DFT results

Ga3CuP2Se2 in No. 115
functional: HSE06
calculated bandgap: 1.5 eV

IrPt3 in P4/mmm
functional: PBEsol
calculated bandgap: 0.0 eV

YRbS2 in No. 194
functional: TASK
calculated bandgap: 3.8 eV
experiment: YRbS2 (R-3m): optical gap = 4.04 eV (at room temperature, from photoluminescence excitation spectra, on an Eu-doped single crystal)

Li2In in Cmcm
functional: r2SCAN
calculated bandgap: 0.0 eV

CdBaOPo in No. 186, +2.25% biaxial strain parallel to (10-10)
functional: HSE06
calculated bandgap: 1.3 eV

Ta in Im-3m, +1.2% uniaxial strain along [111]
functional: AM05+SOC
calculated bandgap: 0.0 eV
experiment: unstrained Ta (Im-3m): band gap = 0 eV (a metal, no gap)

antifluorite Be2Si
functional: r2SCAN+D3(BJ)
calculated bandgap: 0.0 eV

ordered Mg0.25Cd0.75Te in No. 156, +2% uniaxial deformation along [1-100], cell otherwise fixed
functional: HSE06
calculated bandgap: 1.7 eV

Mg2AgAlS4 in I-42m
functional: TPSSh
calculated bandgap: 3.3 eV

ZrCd2O4 in No. 74, in the unit cell of Mg2ZrO4
functional: r2SCAN+D3(BJ)
calculated bandgap: 2.6 eV

GaAlSeS in P3m1, -1% biaxial strain in the (0001) plane
functional: HSE06+D3(BJ)
calculated bandgap: 2.1 eV

TaNb2Au6Pb3 in Cmmm
functional: r2SCAN
calculated bandgap: 0.0 eV

ordered Ge0.75Si0.25 in No. 160, +1% biaxial strain parallel to (0001)
functional: HSE06
calculated bandgap: 0.9 eV

GaW2C in No. 160, +2.4% biaxial strain parallel to (0001)
functional: r2SCAN
calculated bandgap: 0.0 eV

SnAl2ZnO6 in No. 164, +1.6% biaxial strain parallel to (0001)
functional: HSE06+D3(BJ)
calculated bandgap: 0.4 eV

W2SrO6 in No. 12
functional: rMS-RPBEl
calculated bandgap: 1.5 eV